First-principles data

| Compound | Space group | Case | Functional | Remark | Result | experiment |
|---|---|---|---|---|---|---|
| Ge1 K3 Ni1 O5 | Pc, no. 7 | - | a learned potential, on a structure that the potential relaxed and DFT didn't | - | volume of the MLFF-optimized structure without DFT optimization 17.90 Å³ per atom; formation energy from a machine-learning potential on its own relaxed structure without DFT relaxation -1.729 eV per atom; energy relative to competing phases from a machine-learning potential, on a geometry optimized with the potential but not with DFT 34 meV/atom | - |
| brannerite UTi<sub>2</sub>O<sub>6</sub> | - | - | DFT-r2SCAN | the magnetic order is undecided | total magnetic moment per atom 0.22 μB per atom | - |
| Be1 Na1 S3 Y1 | Cmcm, no. 63 | - | DFT-HSE06 | - | calculated E<sub>g</sub> (direct) 3.57 eV; D<sub>calc</sub> 2.83 g/cm³; energy relative to the most stable decomposition products 100 meV/atom | - |
| Mg2 S4 Sn1 | I-4, no. 82 | - | r2SCAN+rVV10 | - | mean atomic volume 24.2 Å³ per atom | - |
| Sb1 Te1 Y1 | Pnma, no. 62 | - | DFT-r2SCAN | - | bulk modulus K 62 GPa | - |
| Cr2VMoO8 | Imm2 | - | r2SCAN+U fit to orders, Monte Carlo | - | T<sub>C</sub> (energy-mapping method) 158 K | - |
| Lu1 O4 Ta1 | P2<sub>1</sub>2<sub>1</sub>2, no. 18 | - | DFT-r2SCAN | - | formation energy from the elements -3.43 eV per atom | - |
| B6 Hf2 Tb1 | P6/mmm, no. 191 | - | DFT-PBE | - | bulk modulus K 219 GPa | - |
| Cs1 Gd1 Te3 Zn1 | Cmcm, no. 63 | - | DFT-HSE06 | - | calculated E<sub>g</sub> (direct) 1.98 eV; D<sub>calc</sub> 5.41 g/cm³ | band gap = 2.12 eV (orthorhombic, approximate), density = 5.679 g/cm³ (orthorhombic, 153 K, calculated from X-ray cell) |
| Rb1 S2 Y1 | P4/nmm, no. 129 | - | r2SCAN+rVV10 | - | formation energy from the elements -1.91 eV per atom | - |
| Br6 Mg1 Ti1 | R-3, no. 148 | - | r2SCAN+rVV10 | - | total magnetic moment per atom 0.00 μB per atom | - |
| Ti2NiRuSb2 | I-42d | - | DFT-PBE | - | calculated E<sub>g</sub> (direct) 0.64 eV | - |
| SrV2O6 | C2/c | - | DFT-r2SCAN | - | D<sub>calc</sub> 2.98 g/cm³; energy relative to the most stable decomposition products 22 meV/atom; atomization energy per atom 5.93 eV per atom | - |
| B1 F1 O3 Si1 | R3, no. 146 | - | r2SCAN+rVV10 | - | D<sub>calc</sub> 2.03 g/cm³; atomization energy per atom 6.30 eV per atom | - |
| Ba1 Br3 Cs1 | Pnma, no. 62 | - | r2SCAN+rVV10 | - | D<sub>calc</sub> 3.85 g/cm³; energy relative to the most stable decomposition products 69 meV/atom; atomization energy per atom 3.78 eV per atom | Ba1 Br3 Cs1 (phase not stated): density = 3.8 g/cm³ (single crystal, Eu-doped) |
| F6 Na1 Sb1 | R-3, no. 148 | compare: elements | DFT-PBEsol | - | volume calculated with the PBEsol functional 17.22 Å³ per atom; PBEsol formation energy -2.514 eV per atom | F6 Na1 Sb1 (Fm-3m): volume = 17.13 Å³/atom (diffraction), formation enthalpy = -2060 kJ/mol (298 K) |